Q: What does r2SCAN+rVV10 give for Ac2 Bi2 O1 Rb2 (I4/mmm)?
A: The mean atomic volume is 38 Å^3/atom.

In experiments on TiNiSn (F-43m), the volume is 17.47 Å³/atom (diffraction).
Q: What does r2SCAN give for half-Heusler TiNiSn (F-43m)?
A: The mean atomic volume is 17 Å^3/atom.

Q: What does r2SCAN+rVV10 give for PdPt3S4 (P42/m)?
A: The mean atomic volume is 17 Å^3/atom.

Q: What does r2SCAN give for N6 Ti5 (C2/m)?
A: The mean atomic volume is 10 Å^3/atom.

Q: What does r2SCAN give for H6 Mg1 Na2 Zn1 (R-3)?
A: The mean atomic volume is 10 Å^3/atom.

Q: What does PBEsol give for As1 Nb1 Ru1 (Pnma)?
A: The mean atomic volume is 15 Å^3/atom.

Q: What does r2SCAN give for As1 Mn1 Ti1 (P-62m)?
A: The mean atomic volume is 15 Å^3/atom.

Q: What does r2SCAN+rVV10 give for Li1 Si1 Y1 (P-62m)?
A: The mean atomic volume is 20 Å^3/atom.

Q: What does r2SCAN give for Ca1 Cu1 Si1 (P6_3/mmc)?
A: The mean atomic volume is 20 Å^3/atom.

Q: What does r2SCAN give for EuRu2C2 (Fddd)?
A: The mean atomic volume is 14 Å^3/atom.

Task: estimate the r2SCAN result for Ba2 H6 Li1 Na1 (Fm-3m).
Answer: mean atomic volume 14 Å^3/atom

Q: What does r2SCAN give for BaPdAl (P4/nmm)?
A: The mean atomic volume is 29 Å^3/atom.

Q: What does r2SCAN give for Ni1 Pt1 Sn2 (P-3m1)?
A: The mean atomic volume is 19 Å^3/atom.

Task: estimate the r2SCAN result for AmFeC2 (Amm2).
Answer: mean atomic volume 13 Å^3/atom

Experiment gives O7 Sn2 Sr3 (Cmcm) a volume of 14.12 Å³/atom (diffraction).
Q: What does r2SCAN give for O7 Sn2 Sr3 (I4/mmm)?
A: The mean atomic volume is 14 Å^3/atom.

Q: What does HSE06+D3 give for Ge1 O3 Sn1 (P2_12_12_1)?
A: The mean atomic volume is 17 Å^3/atom.